Formula; Space group; System; Functional; Remark; Result; experiment
CeCu2Si2; I4/mmm; -; optB88-vdW; -; formation enthalpy -0.53 eV atom⁻¹; -
diamond (carbon); -; -; vdW-DF2; -; volume per atom 5.8 Å3/atom; volume = 5.67 Å³/atom (diffraction)
delta-molybdenum mononitride; P63mc; -; revTPSS; -; "c33 766 GPa; c44 282 GPa; c66 183 GPa"; -
Tl2SnS3; C2/m; -; rev-vdW-DF2; -; volume per atom 27.6 Å3/atom; volume = 27.15 Å³/atom (diffraction)
LB4; I41cd; -; optB86b-vdW; -; "polycrystalline shear modulus G 44.5 GPa; effective isotropic Young modulus Y 98.3 GPa; isotropic Poisson's ratio 0.105; c11 131 GPa; c12 -4.6 GPa; c13 24.9 GPa"; C11 = 135.3 GPa, C12 = 1.5 GPa (tetragonal), C13 = 31.9 GPa
LiBa4Ga5Se12; P-421c; on the r2SCAN+rVV10 structure; r²SCAN0; -; calculated band gap 3.92 eV; -
C14 TiCr2; P63/mmc; -; rVV10; -; "polycrystalline shear modulus G 72.6 GPa; effective isotropic Young modulus Y 194 GPa; isotropic Poisson's ratio 0.338; c11 316 GPa; c12 140 GPa; c13 147 GPa"; -
orthorhombic alpha-cuprous thiocyanate; -; -; PBE0; -; calculated band gap 4.41 eV; CuSCN (phase not stated): band gap = 3.5 eV
B4 zinc monoxide; -; -; vdW-DF-cx; -; K0 141 GPa; bulk modulus = 139.4 GPa (adiabatic)
bismuth tetrathiophosphate; Ibca; -; PBE+D3; -; volume per atom 23.1 Å3/atom; volume = 24.13 Å³/atom (diffraction)
Co3Al2Si3O12 garnet; -; -; r²SCAN0; in its own antiferromagnetic order; net spin moment 0.00 Bohr magnetons per atom; -
β-strontium carbodiimide; R-3m; on the r2SCAN structure; PBE0; -; calculated Eg^dir 6.12 eV; -
gadolinium monosilicide; Pnma; -; optB86b-vdW; -; formation enthalpy -0.83 eV atom⁻¹; -
YCu2; Imma; -; SCAN; -; "c33 126 GPa; c44 15.1 GPa; c66 11.9 GPa"; -
Y-124 (Y-124); -; -; PBEsol, Reuss's bound at 300 K, on the crystal relaxed again in that; -; K0 107 GPa; bulk modulus = 108.4 GPa (powder, synchrotron X-ray diffraction in helium at room temperature)
Na2Zn3(SeO3)4; C2/c; -; BLYP; -; volume per atom 16.1 Å3/atom; volume = 14.16 Å³/atom (293 K, diffraction)